Task: estimate the DD-RSH-CAM result for triclinic Cd2 S5 Se1 Zn4 in P1 (+2% [001] uniaxial strain).
Answer: calculated smallest direct gap 3.172 eV

Experiment gives YTaO4 (C2/c) a band gap of 5.0 eV (transmittance).
Q: What does DFT-LDA give for M-YTaO₄?
A: The calculated smallest direct gap is 4.204 eV.

Task: estimate the GGA-PBEsol result for monoclinic Ba1 Bi1 Cu1 Te3 in P2₁/m.
Answer: calculated smallest direct gap 0.546 eV

Task: estimate the GW (G0W0 from HSE06) result for rhombohedral Bi1 Ga1 In1 O6 Sb1 in R3 (under 2 GPa).
Answer: calculated smallest direct gap 4.749 eV

Q: What does DSH give for Li10N3Br in P-6m2 (-1% biaxial strain in the (0001) plane)?
A: The calculated smallest direct gap is 3.600 eV.

In the lab, unstrained SnSe (orthorhombic layered Pmcn, Pnma) shows a smallest direct gap of 1.05 eV (300 K, polarised white-light reflection/transmission).
Q: What does PBEsol0 give for α-SnSe (+0.8% [100] uniaxial strain)?
A: The calculated smallest direct gap is 1.928 eV.

Q: What does HSE03 give for monoclinic F1 N3 O2 S1 in Cc?
A: The calculated smallest direct gap is 5.890 eV.

In experiments on unstrained Bi2OS2 (tetragonal layered, CeOBiS2 type, P4/nmm), the band gap is 0.99 eV (powder, diffuse reflectance).
Q: What does rVV10 give for Bi2OS2 in P4/nmm (+1% biaxial strain in the (001) plane)?
A: The calculated smallest direct gap is 0.914 eV.

Q: What does HSE give for K3TaSeTe3 in R3m (+2.4% uniaxial strain along [1-100])?
A: The calculated smallest direct gap is 2.043 eV, the energy relative to the unstrained cell is -0.250 meV/atom and the uniaxial stress, positive in tension is -0.042 GPa.

Task: estimate the PBE0 result for alpha-Li₂O (+2.4% [110] uniaxial strain).
Answer: calculated smallest direct gap 7.726 eV

Task: estimate the GW (G0W0 from HSE06) result for tetragonal Ba2 F1 In1 O3 in P4/nmm ((001) in-plane biaxial strain of +1%).
Answer: calculated smallest direct gap 4.986 eV

Q: What does HSE give for BaZnO2 in Cmcm (+1% biaxial strain in the (010) plane)?
A: The calculated smallest direct gap is 3.799 eV.